Calculated properties

Task: estimate the DFT (PBEsol) result for trigonal Ga₂AlIn₃P₆ (space group P31m, trigonal).
Answer: atomic volume 22.7 Å3/atom

Q: What does DFT (PBE) give for tetragonal RuZrSr₂O₆ (space group I4/m, tetragonal) (-0.8% biaxial strain in the (100) plane)?
A: The atomic volume is 13.1 Å3/atom.

Experimentally, unstrained AuAl2 (Fm-3m) has a volume of 18.00 Å³/atom (diffraction).
Task: estimate the PET-OMAD-S (machine-learned potential) result for tetragonal AuAl₂ (space group I4/mcm, tetragonal) (+2.25% biaxial strain in the (110) plane).
Answer: atomic volume 17.3 Å3/atom

Q: What does PET-OMat-S (machine-learned potential) give for cubic LuRh₂Mn (space group Fm3̄m, cubic)?
A: The atomic volume is 16.3 Å3/atom.